DFT results

MgSn₃O₄ (space group I4mm), freestanding sheet, number of layers: 2
functional: PBE+D3(BJ)
electron effective mass: 0.77 m_0

FeCoNi (space group Imm2)
functional: PBEsol
ΔEf: 0.02 eV atom⁻¹

PtNiSi₂(100) (space group Pmn2₁), thickness t = 3.5 Å
functional: PBE
work function: 4.58 eV

ZrSnTe4 (space group P-3m1), Sb substituting for Sn, 1 in 4
functional: rev-vdW-DF2
average DOS within approximately ±0.4 eV of the Fermi level: 0.479 states/eV per atom

tetradymite-type Bi2SeTe2 (space group R-3m)
functional: PBE+D3
remark: doubtful: the gap is so narrow that the bands may be crossed or inverted
calculated direct band gap: 0.091 eV
experiment: band gap 0.3 eV (kawazulite, rhombohedral tetradymite-type, single crystal, 295 K, infrared reflectance with Kramers-Kronig analysis)

ZrSnSe₄ (space group P2/m)
functional: PBE+D3(BJ)
a-axis length: 5.975 Å
lattice parameter b: 3.773 Å
unit-cell parameter c: 6.706 Å
volumetric mass density: 5.780 g/cm³
nearest-neighbor distance averaged over all atoms: 2.698 Å
β angle of the conventional unit cell: 92.20 degrees

InGa₂Sb₂Bi(112̄0) (space group P3m1), thickness t = 8.9 Å
functional: PBEsol
electron affinity (EA): 3.99 eV

Pb₂MoWO₈ (space group I4̄)
functional: PET-OMat-S (machine-learned potential)
bulk modulus B0: 66 GPa

ScAuGa(112̄0) (space group P6₃mc), thickness t = 8.9 Å
functional: r²SCAN
remark: doubtful: it includes the strain energy of another functional's geometry
surface formation energy: 1.55 J m⁻²

LiIrGa₂, (110)-oriented slab, ca. 8 Å thick, outermost lithium exchanged for magnesium
functional: PBEsol
average DOS within approximately ±0.2 eV of the Fermi level: 0.464 states/eV per atom

B3 aluminium phosphide
functional: PBEsol
modulus of rigidity (Hill average): 46.05 GPa
isotropic Young's modulus in the Voigt–Reuss–Hill (VRH) scheme: 117.4 GPa
second-order elastic constant C11: 128.0 GPa
second-order elastic constant C12: 66.08 GPa
second-order elastic constant C44: 60.12 GPa
isotropic Poisson ratio (VRH): 0.274

As4Se3S3, sheet
functional: r²SCAN
remark: doubtful: it includes the strain energy of another functional's geometry
ΔEf: -0.13 eV atom⁻¹

In₄P₂AsSb (space group P1), Ge substituting for Sb (Ge_Sb), 1/4 substitution
functional: PBEsol
a-axis length: 4.221 Å
lattice parameter b: 7.451 Å
unit-cell parameter c: 7.490 Å
average bond length at the dopant site (4 nearest neighbors): 2.610 Å
volume change per atom: -1.375 %

TaNb₃C₄ (space group P6̄m2), neutral vacant Nb site (Va_Nb) (site 1 of 2), 32-atom supercell, referenced to the pure elements
functional: RPBE
remark: doubtful: it includes the strain energy of another functional's geometry
energy of formation: 4.40 eV

Na₃Li₅Se₄ (space group P4̄3m)
functional: PBE
volumetric mass density: 2.692 g/cm³
nearest-neighbor distance averaged over all atoms: 2.722 Å
a-axis length: 6.373 Å
mean bond length at the Li site for 4-fold coordination: 2.737 Å
mean bond length at the Na site for 4-fold coordination: 2.800 Å

BaSeS(010) (space group Cc), thickness t = 9.9 Å
functional: HSE06@PBE
IP: 4.99 eV

Sr₂InPO₆(110) (space group Fm3̄m), thickness t = 8.2 Å
functional: PBEsol
surface formation energy: 1.66 J m⁻²

argutite (germanium oxide), (100) surface plane, thickness t = 6.6 Å
functional: HSE06@PBE
electron affinity (EA): 5.88 eV

GaAlAsP (space group I212121)
functional: r²SCAN
calculated bandgap energy: 1.79 eV

Sr₂ZrTiO₆(100) (space group I4/m), thickness t = 11.4 Å
functional: PBE
calculated bandgap energy: 2.93 eV

Pb₅S₄Se (space group Immm)
functional: LDA
calculated largest gap near EF: 0.282 eV
calculated HOMO-LUMO gap: 0.282 eV

Mg₄GeSiO₈ (space group P3m1), neutral vacant Mg site (Va_Mg) (site 1 of 2), 28-atom simulation cell
functional: HSE03
calculated largest gap near EF: 4.242 eV
calculated HOMO-LUMO gap: 0.236 eV
total magnetic moment per cell: 2 μB
maximum site-projected spin moment: 0.391 μB

LiSb (space group P4/mmm), Ga substituting for Li (Ga_Li), 1/16 substitution
functional: LDA
remark: doubtful: it includes the strain energy of another functional's geometry
ΔE_sub: 1.48 eV

ilmenite-type magnesium metastannate(0001), thickness t = 9.4 Å
functional: PBEsol
electron affinity (EA): 3.13 eV

Ga₂SeS (space group P3m1), freestanding sheet, 1L nanosheet
functional: r²SCAN+D3(BJ)
nearest-neighbor distance averaged over all atoms: 2.393 Å
vertical height h between the lowest and highest atoms: 4.668 Å
a-axis length: 3.664 Å

2H delafossite copper(I) aluminate(112̄0), thickness t = 5.7 Å
functional: PBEsol
surface formation energy: 1.39 J m⁻²

Li2MnO2 (space group P-3m1), N substituting for O, 25% N
functional: HSE03
remark: doubtful
calculated largest gap near EF: 0.692 eV

W₃S₄Se₂ (space group Cm)
functional: LDA
remark: doubtful: it includes the strain energy of another functional's geometry
ΔEf: -0.87 eV atom⁻¹

WTe2 (space group Pmn21), sheet, 1 layer
functional: PET-MAD-S 1.6 (machine-learned potential)
remark: doubtful: it includes the strain energy of another functional's geometry
ΔEf: -0.11 eV atom⁻¹

LiMnNbO4 (space group P4322), F substituting for O (site 1 of 2), 1 in 16
functional: PBE+U
calculated largest gap near EF: 2.486 eV
calculated HOMO-LUMO gap: 0.000 eV

niobium gallium carbide (space group P6₃/mmc)
functional: LDA
a-axis length: 3.094 Å
unit-cell parameter c: 13.33 Å
volumetric mass density: 8.041 g/cm³
nearest-neighbor distance averaged over all atoms: 2.309 Å
shortest interatomic distance d_min: 2.152 Å
experiment: a = 3.131 Å (Cr2AlC type), density 7.73 g/cm³

InSn, (010)-oriented slab, t_film ≈ 10 Å, surface ∥ parent {110}_cubic
functional: WC
remark: doubtful
average DOS within approximately ±0.2 eV of the Fermi level: 0.512 states/eV per atom